Task: estimate the DFT (PBE) result for Sr2ZrRuO6 in P4/mmm, No. 123 (at 2 GPa).
Answer: unit cell dimension a 4.064 Å, unit-cell parameter c 8.102 Å, ρ 5.752 g/cm³ and mean nearest-neighbour distance 2.168 Å

Q: What does r2SCAN meta-GGA give for Cs2Ru2Fe2O7 in P-1, No. 2?
A: The total magnetic moment per atom is 0.00 Bohr magnetons per atom.

Q: What does EAM (force field) give for TiNi3 in Pm-3m, No. 221 (on the lattice of FeNi3)?
A: The Hill shear modulus is 99.79 GPa, the Hill-averaged Young's modulus is 263.9 GPa, the elastic tensor component C11 is 320.3 GPa, the elastic tensor component C12 is 210.8 GPa, the elastic tensor component C44 is 149.0 GPa and the polycrystalline Poisson's ratio ν (Hill average) is 0.322.

Q: What does DFT (PBE) give for CdZn3S2Se2 in P3m1, No. 156 (at 8 GPa)?
A: The lowest Γ-point phonon frequency excluding acoustic modes (imaginary reported as negative) is 21.68 cm^-1.

Task: estimate the DFT (PBE) result for MgCd2O3 in P3m1, No. 156.
Answer: cell volume per atom 15.4 Å3/atom

Task: estimate the r2SCAN meta-GGA result for TiTa2Nb3N6 in P3m1, No. 156 (-0.8% biaxial strain in the (0001) plane).
Answer: strain perpendicular to the (0001) plane 0.265 %

Task: estimate the HSE06@PBE result for Ca4PdO6 in R-3c, No. 167.
Answer: theoretical minimum direct energy gap 3.492 eV

Q: What does PET-MAD-S 1.6 (machine-learned potential) give for LiBaBi in P-6m2, No. 187 (remark: without LO-TO splitting)?
A: The maximum zone-center phonon frequency (no LO-TO splitting) is 318 cm^-1.

Task: estimate the DFT (PBEsol) result for TiPdAgIn in F-43m, No. 216 (at 4 GPa).
Answer: DOS at the Fermi level 0.490 states/eV per atom and average band velocity magnitude at EF 3.566 10⁵ m/s

Q: What does DFT (PBEsol) give for CuNi in P-6m2, No. 187 (on the lattice of PdNi)?
A: The average band velocity magnitude at EF is 2.702 10⁵ m/s, the largest local spin magnetic moment μ_spin is 0.162 μ_B, the polarization-averaged intraband plasma energy is 4.589 eV, the free-carrier plasma energy in the ab plane is 4.955 eV, the direction-averaged ρλ is 8.584 10⁻¹⁶ Ω m² and the basal-plane ρλ is 7.246 10⁻¹⁶ Ω m².

Task: estimate the DFT (PBEsol) result for CaSrTi2O6 in P4/mmm, No. 123.
Answer: enthalpy of formation -3.25 eV per atom

Q: What does DFT (PBE) give for Cs2InYBrCl5 in I4mm, No. 107?
A: The ρ is 3.115 g/cm³, the mean nearest-neighbour distance is 2.929 Å, the unit cell dimension a is 8.092 Å, the unit-cell parameter c is 11.83 Å and the mean bond length between the Y site and its 6 nearest neighbours is 2.673 Å.

Q: What does HSE06@PBE give for Sn3Hf3N8 in Imm2, No. 44 (on the lattice of Sn3Ge3N8)?
A: The theoretical band-gap energy is 3.13 eV.

Q: What does DFT (PBEsol) give for SrZrGa2Pb2 in Amm2, No. 38 (remark: doubtful: it includes the strain energy of another functional's geometry)?
A: The enthalpy of formation is -0.26 eV per atom.

Task: estimate the PET-MAD-S 1.6 (machine-learned potential) result for InGa6YN8 in P-42m, No. 111.
Answer: compression modulus 167 GPa

In the lab, BN (P-6m2) shows an optical gap of 6.04 eV (deep-UV cryogenic micro-photoluminescence of the exciton).
Q: What does GW (G0W0 from PBEsol) give for BN in P-6m2, No. 187?
A: The theoretical band-gap energy is 5.96 eV.

Task: estimate the PBEsol+U result for BaSrTi2O6 in R3m.
Answer: electron effective mass m* 0.83 m_0

Task: estimate the SevenNet-l3i5 (machine-learned potential) result for high quartz (SiO2).
Answer: total-energy difference E − E_P6322 8.47 meV/atom

Q: What does WC+SOC give for YMoSi in P4/nmm, No. 129?
A: The density of states within about 0.2 eV of the Fermi energy is 0.768 states/eV per atom.

Task: estimate the DFT (PBE) result for HInO2 in Pmn2_1, No. 31 (-3.6% biaxial strain in the (001) plane) (remark: doubtful).
Answer: hole eff. mass (directional harmonic avg.) 1.519 m_0

Q: What does DFT (PBEsol) give for Na2Zn2SiSe in P4mm, No. 99 (-3% biaxial strain in the (001) plane)?
A: The unit cell dimension a is 4.035 Å, the unit-cell parameter c is 7.215 Å, the ρ is 4.012 g/cm³, the mean nearest-neighbour distance is 2.650 Å, the minimum first-shell distance around Se is 2.757 Å and the distance from selenium to the furthest atom in its first coordination sphere is 2.967 Å.

Q: What does MACE-MPA-0 (machine-learned potential) give for Co2NI in P3m1, No. 156?
A: The compression modulus is 51 GPa.

Task: estimate the DFT (PBE) result for Ru3Ni in P-6m2, No. 187.
Answer: density of states within about 0.2 eV of the Fermi energy 1.016 states/eV per atom, average band velocity magnitude at EF 4.039 10⁵ m/s, Hill shear modulus 142.8 GPa, Hill-averaged Young's modulus 365.0 GPa, elastic tensor component C11 495.3 GPa and elastic tensor component C12 174.9 GPa

Q: What does DFT (PBEsol) give for B4AsSb3 in Cm, No. 8 (at 0.5 GPa)?
A: The cell volume per atom is 16.7 Å3/atom.